Computed values

According to PBEsol, Fe4Mo (I4/m) has a lowest optical phonon at the zone centre (negative if imaginary) of 189.0 cm⁻¹. According to HSE06, BeMg3SeTe3 (Cm) has a calculated band gap of 2.90 eV. At the PBEsol level, F6KLiPt (P312) shows a formation energy of -2.15 eV/atom. At the HSE06 level, MoNb2O8 (P1) shows a calculated smallest direct gap of 3.788 eV. Experimentally, Ta2Co (I4/mcm) has a volume of 15.49 Å³/atom (diffraction). At the r2SCAN level, Ta2Co (I4/mcm) shows a volume of 15.3 Å³/atom. According to PBEsol, Br5FrK4 (Immm) (+1.2% strain applied along the [010] axis) has a lowest optical phonon at the zone centre (negative if imaginary) of 26.67 cm⁻¹, a mean electronic relative permittivity of 2.643 and a long-wavelength refractive index (mean over directions) of 1.626. At the PET-OMAD-S+D3(BJ) (machine-learned potential) level, Ga4S4SeTe (Imm2) shows a volume of 23.3 Å³/atom. When unstrained CdNaO4P (Pna21) is measured, the volume is 12.71 Å³/atom (diffraction). According to r2SCAN, CdNaO4P (I-4) ((100) biaxial strain, ε = +1.5%) has a volume of 15.6 Å³/atom. According to vdW-DF-cx, AgBaLiSe4V (I-4) (remark: doubtful: it includes the strain energy of another functional's geometry) has a formation energy of -0.95 eV/atom. At the revTPSS level, Ca10MgCd (I4/mmm) (remark: doubtful: it includes the strain energy of another functional's geometry) shows a formation energy of -0.06 eV/atom. At the SCAN level, La2MgY (P4mm) ((001) biaxial strain, ε = -1.6%) shows a volume of 32.2 Å³/atom. When InS (Pnnm) is measured, the volume is 23.29 Å³/atom (diffraction). At the vdW-DF2 level, InS (Pnnm) shows a volume of 28.2 Å³/atom. As measured, V2O5 (orthorhombic layered (Pmmn)) has an optical gap of 2.3 eV (single crystal, 300 K, transmission EELS). At the HSE06+D3(BJ) level, beta-V2O5 (P21/m) shows a calculated band gap of 3.02 eV. At the r2SCAN level, SrZnSn3 (I4mm) (remark: without LO-TO splitting) shows a highest zone-center phonon of 179 cm-1. According to HSE06+D3(BJ), Ca2CuZn (R3m) has a volume of 26.5 Å³/atom. According to PET-OMat-S (machine-learned potential), Hf4W (I4/m) (remark: without LO-TO splitting) has a highest zone-center phonon of 138 cm-1. At the SevenNet-0+D3(BJ) (machine-learned potential) level, CaHfO7Si2 (C2) shows a volume of 12.4 Å³/atom. According to PBEsol+U+D3(BJ)-ATM, BeZn2S3 (P3m1) (at 1 GPa) has a static dielectric constant of 8.1. According to PBEsol, GePtSTe (C2/m) (remark: without LO-TO splitting) has a highest zone-center phonon of 311 cm-1. According to PBEsol, IrPd3Zn4 (P4/mmm) has a volume of 13.6 Å³/atom. At the rVV10 level, AlAsSe3 (C2/m) (remark: doubtful) shows a hole mass (harmonic mean over directions) of 0.612 m_e. According to r2SCAN+rVV10, PbSi3 (C2/m) (on the lattice of GeSi3) has a density of states within about 0.2 eV of the Fermi level of 0.129 states/eV per atom. According to r2SCAN, Al4Mo2Y (I4/mmm) has a resistivity from phonons at 300 K (in the basal plane) of 20.76 μΩ cm, a resistivity from phonons at 300 K (along c) of 30.97 μΩ cm, an electron-phonon coupling constant λ of 0.266 and an electrons' mean free path at 300 K of 8.180 nm. According to PET-OMat-S (machine-learned potential), CdHfScZn (P4mm) has a shear modulus (Hill average) of 29.21 GPa, a Young's modulus (Hill average) of 78.61 GPa, an elastic constant C11 of 107.8 GPa, an elastic constant C12 of 68.52 GPa, an elastic constant C13 of 81.31 GPa and an elastic constant C33 of 87.87 GPa. According to WC, PbAg2S2 (P-3m1) (remark: doubtful: the gap is so narrow that the bands may be inverted) has an electron effective mass of 0.14 m_e. At the optB88-vdW level, In3IrMg3Ni2 (P-62m) shows a volume of 17.5 Å³/atom. In experiments on O2Ti (P42/mnm), the smallest direct gap is 3.2 eV (rutile). According to HISS, rutile O2Ti (P42/mnm) has a calculated smallest direct gap of 4.196 eV. According to PBEsol, Zn2Cd3S3Se2 (R3m) has an electron effective mass of 0.09 m_e. According to HSE06, Cl5Fr2NbSe (I4mm) (+1.5% strain applied along the [001] axis) has a calculated smallest direct gap of 2.771 eV. According to PBEsol, ordered Ba0.25Sr0.75Te (Cmmm) has a lowest optical phonon at the zone centre (negative if imaginary) of 44.99 cm⁻¹. According to OFR2, CGaV2 (R3m) has a density of states within about 0.2 eV of the Fermi level of 0.542 states/eV per atom and a mean Fermi velocity of 3.150 10⁵ m/s. According to EAM (force field), Zr2TiAl (Fm-3m) has a volume of 20.5 Å³/atom.